Simulation summary

According to optB88-vdW, Al₅HfNi₂ (I4/mmm, tetragonal) ((001) plane strained biaxially by -3%) has a density of states N(E) averaged over approximately EF ± 0.2 eV of 0.277 states/eV per atom, a strain energy per atom of 19.60 meV/atom and an average of the two in-plane principal stresses (tension taken as positive) of -7.635 GPa.

According to hybrid DFT (HSE06), Ti3Nb2V2 (C2/m) has a density of states N(E) averaged over approximately EF ± 0.2 eV of 0.805 states/eV per atom.

At the DFT (r2SCAN) level, Mn₄Ti₅W (P4/mmm, tetragonal) shows a density of states N(E) averaged over approximately EF ± 0.2 eV of 1.106 states/eV per atom.

According to r²SCAN+SOC, MoTiV₂ (Fm3̄m, cubic) has a density of states N(E) averaged over approximately EF ± 0.2 eV of 1.725 states/eV per atom.

According to vdW-DF-cx, S₃SeZr₂ (Fmm2, orthorhombic) (P = 16 GPa) has a density of states N(E) averaged over approximately EF ± 0.2 eV of 0.439 states/eV per atom.

According to DFT (LDA), AlIr₂V (Fm3̄m, cubic) (at the lattice parameters of Mn₂VAl) has a density of states N(E) averaged over approximately EF ± 0.2 eV of 1.274 states/eV per atom, an avg. Fermi velocity vF of 2.184 10⁵ m/s, an electron spin polarization in an energy window around EF of 19.46 % and a largest atomic spin magnetic moment of 0.816 Bohr magnetons.

According to optB86b-vdW, GaPdPtZn (P4mm, tetragonal) (at the lattice parameters of PtPdAgGa) has a density of states N(E) averaged over approximately EF ± 0.2 eV of 0.340 states/eV per atom and an avg. Fermi velocity vF of 7.127 10⁵ m/s.

According to DFT (r2SCAN), CoHf₄Ru₃ (Pmmm, orthorhombic) (ε_biax = +1% in the (001) plane, all other strains zero) has a density of states N(E) averaged over approximately EF ± 0.2 eV of 0.369 states/eV per atom, an electron spin polarization in an energy window around EF of 45.82 % and a largest atomic spin magnetic moment of 1.574 Bohr magnetons.

At the optB88-vdW level, CoRu₂Ta (Pmm2, orthorhombic) shows a density of states N(E) averaged over approximately EF ± 0.2 eV of 1.113 states/eV per atom.

According to DFT-PBEsol, HfVW2N2 (Amm2) has a density of states N(E) averaged over approximately EF ± 0.2 eV of 0.564 states/eV per atom.

At the DFT-PBEsol level, Sc4As2SbSe (P2/m) (+2.4% biaxial strain in the (001) plane) shows a density of states N(E) averaged over approximately EF ± 0.2 eV of 0.302 states/eV per atom, a strain energy per atom of 10.39 meV/atom and an average of the two in-plane principal stresses (tension taken as positive) of 3.313 GPa.

At the hybrid DFT (HSE06) level, MoSe3 (Cmcm) shows a density of states N(E) averaged over approximately EF ± 0.2 eV of 0.337 states/eV per atom.

At the AM05 level, Mn₃RhTi₄ (P4/mmm, tetragonal) shows a density of states N(E) averaged over approximately EF ± 0.2 eV of 0.871 states/eV per atom.

According to DFT-PBEsol, BaIrO₆Pt (P312, trigonal) has a density of states N(E) averaged over approximately EF ± 0.2 eV of 0.713 states/eV per atom, an electron spin polarization in an energy window around EF of 9.51 % and a largest atomic spin magnetic moment of 0.668 Bohr magnetons.

According to DFT-PBEsol, Mn₄PdPt (Amm2, orthorhombic) (at the lattice parameters of Mn₄PdNi) has a density of states N(E) averaged over approximately EF ± 0.2 eV of 1.031 states/eV per atom and a largest atomic spin magnetic moment of 0.110 Bohr magnetons.

At the hybrid DFT (HSE06) level, Mn2AlB2 MAB phase (Cmmm) (+2.4% biaxial strain in the (100) plane) (remark: doubtful: the cells may be in different spin or electronic states, so their differences needn't come from the stated change) shows a density of states N(E) averaged over approximately EF ± 0.2 eV of 0.261 states/eV per atom, an electron spin polarization in an energy window around EF of -49.94 %, a largest atomic spin magnetic moment of 1.232 Bohr magnetons, a strain energy per atom of 22.27 meV/atom and an average of the two in-plane principal stresses (tension taken as positive) of 3.699 GPa. When unstrained Mn2AlB2 (Cmmm) is measured, the ordered moment is 0.71 μB (for Mn, at 1.6 K, by neutron diffraction).

According to DFT-PBEsol, NbMoTi6 (P4/mmm) has a density of states N(E) averaged over approximately EF ± 0.2 eV of 1.535 states/eV per atom.

At the hybrid DFT (HSE06) level, Al₂Cu₄Y (I4/mmm, tetragonal) ((001) plane strained biaxially by -3.6%) shows a density of states N(E) averaged over approximately EF ± 0.2 eV of 0.282 states/eV per atom.

At the DFT (LDA) level, NiW (Pm3̄m, cubic) (at the lattice parameters of NiMn) shows a density of states N(E) averaged over approximately EF ± 0.2 eV of 1.213 states/eV per atom, an avg. Fermi velocity vF of 3.789 10⁵ m/s and a largest atomic spin magnetic moment of 0.000 Bohr magnetons.

According to mTASK, Au₄Mg₃Nb (P4/mmm, tetragonal) has a density of states N(E) averaged over approximately EF ± 0.2 eV of 0.352 states/eV per atom.

According to HSE06+D3(BJ), Ag2S3 (R-3m) (at 2.5 GPa) has a density of states N(E) averaged over approximately EF ± 0.2 eV of 0.273 states/eV per atom.

According to DFT-PBEsol, Co₂Ga₂IrMn₂Pd (P4̄m2, tetragonal) ((001) plane strained biaxially by +1.2%) has a density of states N(E) averaged over approximately EF ± 0.2 eV of 0.382 states/eV per atom, an electron spin polarization in an energy window around EF of 57.27 %, a largest atomic spin magnetic moment of 3.220 Bohr magnetons, a strain energy per atom of 2.232 meV/atom and an average of the two in-plane principal stresses (tension taken as positive) of 2.519 GPa.

At the MN15-L level, Ba₂IrO₄ (I4/mmm, tetragonal) (ε_biax = +2% in the (001) plane, all other strains zero) shows a density of states N(E) averaged over approximately EF ± 0.2 eV of 0.547 states/eV per atom.

According to DFT-PBEsol, Ag₆Si₂Sr (P4/mmm, tetragonal) has a density of states N(E) averaged over approximately EF ± 0.2 eV of 0.296 states/eV per atom, an E_VRH of 102.8 GPa, an elastic stiffness c11 of 148.6 GPa, an elastic stiffness c12 of 47.33 GPa, an elastic stiffness c13 of 83.73 GPa and an elastic stiffness c44 of 54.84 GPa.